Calculated properties

When lithium hydride (Fm3̄m) is calculated with diffusion Monte Carlo on cohesion (with LDA's fixed nodes, against r2SCAN), the DMC correction to the cohesive energy is 0.04 eV per atom. When HfTa₂C₃ (hafnium tantalum carbide) (Immm) is calculated with DFT (r2SCAN), the magnetization M is 0.0 μB/atom. When Ti₃Al₂O (titanium aluminum oxide) (P4₁32) is calculated with DFT (r2SCAN), the crystallographic density Dx is 4.35 g/cc, the decomposition energy (negative if stable) is -48 meV per atom, the energy of cohesion is 5.30 eV per atom and the electronic DOS g(EF) is 0.37 per eV per atom. When the (111) surface of delta-YH2 (Fm-3m) is calculated with DFT (r2SCAN), the surface energy γ is 0.8 J/m2. We ran hybrid DFT (HSE06) on Ca₂RuH₆ (calcium ruthenium hydride) (Fm3̄m) and found that its calculated VBM–CBM gap is 3.9 eV. We ran DFT (r2SCAN) on double perovskite strontium aluminum niobate and found that its heat of formation is -3.3 eV per atom. When ordered In₀.₅Al₀.₅O (R3̄m) is calculated with r2SCAN+rVV10, the heat of formation is -2.4 eV per atom. We ran DFT (r2SCAN) on Li₄ZnN₂ (lithium zinc nitride) (Immm) and found that its G-modulus is 25 GPa and its Young's modulus of elasticity is 64 GPa. When intermetallic ScPd₁₅Pb₄ (P4/mmm) is calculated with DFT (r2SCAN), the crystallographic density Dx is 12.29 g/cc, the decomposition energy (negative if stable) is 0 meV per atom, the energy of cohesion is 4.26 eV per atom and the electronic DOS g(EF) is 0.16 per eV per atom. When Pr₂Mn₃CoGe₄ (praseodymium manganese cobalt germanide) (P4̄m2) (double counting: fixed, kelvin: 600) is calculated with r2SCAN+DMFT at 600 K with a fixed double counting (remark: 4f levels left out), the magnetic-ion contribution to the states at the poorer edge of the DMFT gap (0 if there is no gap or a wide band sets it) is 0.00 %. When AlSiS (Cmcm) is calculated with hybrid DFT (HSE06), the calculated VBM–CBM gap is 1.3 eV. We ran r2SCAN+rVV10 on the (111) surface of Cs₂TlAgF₆ (cesium thallium silver fluoride) (Fm3̄m) and found that its surface energy γ is 0.5 J/m2. When thortveitite-type indium digermanate is calculated with G0W0 with spin-orbit coupling, the calculated VBM–CBM gap is 4.5 eV. Experimentally, it has a band gap of 4.43 eV. When Ba2AsCl (R-3m) is calculated with r2SCAN+rVV10, the crystallographic density Dx is 4.45 g/cc, the decomposition energy (negative if stable) is -17 meV per atom and the energy of cohesion is 4.24 eV per atom. When MnGa₂F₆ (manganese gallium fluoride) (C2/c) is calculated with r2SCAN+U, the calculated VBM–CBM gap is 4.3 eV. We ran DFT (r2SCAN) on LaNiAs₂ (lanthanum nickel arsenide) (P4/nmm) and found that its crystallographic density Dx is 7.05 g/cc, its decomposition energy (negative if stable) is 71 meV per atom, its energy of cohesion is 4.58 eV per atom and its electronic DOS g(EF) is 0.83 per eV per atom. When NaFeAlH6 (F-43m) is calculated with hybrid DFT (HSE06), the calculated VBM–CBM gap is 3.9 eV. We ran DFT (r2SCAN) on the (103) surface of ZnAl2Se2S2 (Imma) and found that its surface energy γ is 0.6 J/m2. We ran DFT (r2SCAN) on Rb₂Ba₂O₃ (rubidium barium oxide) (R3̄m) and found that its mean atomic volume is 24 A^3/atom. We ran DFT (r2SCAN) on the (11-20) surface of AuSiP (R3m) and found that its surface energy γ is 0.9 J/m2. When Ti5RhSb2 (I4/mcm) is calculated with DFT (r2SCAN), the mean atomic volume is 18 A^3/atom. Experiment gives Ti5RhSb2 (I4/mcm) a volume of 18.26 Å³/atom (diffraction). We ran DFT (r2SCAN) on an intermetallic Mn₃Fe₅(021) slab (Cmmm) and found that its surface energy γ is 2.3 J/m2. When CoPt₃O₆ (cobalt platinum oxide) (Cmmm) is calculated with hybrid DFT (HSE06), the mean atomic volume is 11 A^3/atom. We ran a photovoltaic cell's simulation (drift-diffusion, with HSE06's gap and AMSET on r2SCAN's bands) on ordered GeSe₀.₅S₀.₅ (Pmc2₁) and found that its FF (solar illumination) is 76 % and its Voc under sunlight is 0.77 V.